First-principles data

1. LiFeMoI6 (P312, trigonal): r2SCAN+U+rVV10 average volume per atom 33 A^3/atom
2. Tl4TbTe5 (C2/m): r2SCAN+rVV10 average volume per atom 34 A^3/atom
3. Mn3Ni8BeAl4 (P4/mmm, tetragonal): r2SCAN average volume per atom 12 A^3/atom
4. NpCuPO (P4/nmm, tetragonal): PBE average volume per atom 15 A^3/atom [measured: volume = 14.57 Å³/atom (100 K, diffraction)]
5. T2-MgAl2C2: PBE average volume per atom 12 A^3/atom [measured: volume = 11.49 Å³/atom (298 K, diffraction)]
6. ZnTaO3F (P-1, triclinic): r2SCAN+rVV10 average volume per atom 12 A^3/atom
7. Hg2BrCl (I4mm): r2SCAN+rVV10 average volume per atom 28 A^3/atom
8. Fe2F7 (Imma, orthorhombic): PBE+U average volume per atom 16 A^3/atom
9. Pb2CoVO5 (Pnma): r2SCAN+U average volume per atom 13 A^3/atom
10. manganese hexafluorosilicate (MnSiF6) (Fm-3m, cubic): r2SCAN average volume per atom 14 A^3/atom
11. BaGa2SnSe6 (P1, triclinic): HSEsol average volume per atom 27 A^3/atom
12. Mg2TcO4 (Imm2, orthorhombic): r2SCAN average volume per atom 11 A^3/atom